[HSE06 hybrid DFT] siliceous ferrierite (SiO2) (Immm): calculated lowest direct bandgap = 7.48 eV; vs experimental value: SiO2 (P42/mnm): optical gap = 8.75 eV (single crystal, 290 K, optical absorption threshold)
[r2SCAN meta-GGA] Cs2CaSiO4(112) (I-4): surface formation energy = 0.7 J/m²
[r2SCAN meta-GGA] Cu2HgGeTe2S2 (Fmm2): volumetric mass density = 6.19 g/cm^3, energy relative to competing phases = 81 meV/atom, cohesive energy (E_coh) = 3.03 eV atom⁻¹
[HSE06 hybrid DFT] Ba4Sr12LaAsS16 (I4/m): calculated bandgap = 1.6 eV
[r2SCAN meta-GGA] NiIr2Ge6 (P4/mbm): volume = 16 Å³ per atom
[r2SCAN meta-GGA] Hg2CdTeSeS (Cc): E_form = -0.4 eV atom⁻¹
[HSE06 hybrid DFT] Mg10V2O13 (P-1): calculated lowest direct bandgap = 3.13 eV
[r2SCAN meta-GGA] Ni2RhAu2Zn3Al (I4mm): volumetric mass density = 11.43 g/cm^3, energy relative to competing phases = 34 meV/atom, cohesive energy (E_coh) = 3.69 eV atom⁻¹, DOS at EF = 0.30 per eV per atom
[r2SCAN meta-GGA] Ni4Ga3Ge (Im-3m): volumetric mass density = 8.93 g/cm^3, energy relative to competing phases = 99 meV/atom, cohesive energy (E_coh) = 4.15 eV atom⁻¹, DOS at EF = 0.39 per eV per atom
[HSE06 hybrid DFT] Ag2Al2Se3S (C2): E_form = -0.8 eV atom⁻¹
[r2SCAN+rVV10] TcTe7S4O28 (P1) (remark: the magnetic order is undecided): net magnetization = 0.1 μ_B/atom
[r2SCAN meta-GGA] Ac4Sb3F3 (R-3m): net magnetization = 0.0 μ_B/atom